Simulation summary

crystal & symmetry & measured & functional & remark & top optical phonon [cm-1] \\
\hline
CuAu-type IrNb & - & - & r²SCAN & has imaginary modes; without LO-TO splitting & 206 \\
GeVF4 & Pmn21 & - & r2SCAN+U & has imaginary modes; without LO-TO splitting & 500 \\
AgBr₅CdRb₂ & #36 & - & r2SCAN+rVV10 & without LO-TO splitting & 179 \\
O₅VY₂ & #15 & - & r2SCAN+U & without LO-TO splitting & 813 \\
Cs2PdI2Br4 & I4/mmm & - & r2SCAN+rVV10 & without LO-TO splitting & 254 \\
S₄TeZr & #31 & - & r2SCAN+rVV10 & has imaginary modes; without LO-TO splitting & 329 \\
As₂CoO₆ & #162 & - & r2SCAN+U & without LO-TO splitting & 742 \\
F₆Fe₂Mg & #58 & - & r2SCAN+U & has imaginary modes; without LO-TO splitting & 519 \\
LaMn7O12 & C2/m & highest zone-centre phonon = 644.2 cm⁻¹ (powder, 295 K, Raman) & r2SCAN+U & has imaginary modes; without LO-TO splitting & 572 \\
La2NHTe & I-4m2 & - & r²SCAN & without LO-TO splitting & 1002 \\
B₆Dy₄O₁₅ & #15 & - & r²SCAN & without LO-TO splitting & 1203 \\
HfMgO₆Y₂ & #14 & - & r²SCAN & without LO-TO splitting & 696 \\
AgF₁₂Rh₂ & #2 & - & PBEsol+U & without LO-TO splitting & 702 \\
AuO₉V₃ & #15 & - & r²SCAN & without LO-TO splitting & 1059 \\
Zr2Pt2GaSb & I-42d & - & r²SCAN & without LO-TO splitting & 236 \\
KO₃P & #62 & - & r²SCAN & has imaginary modes; without LO-TO splitting & 1267 \\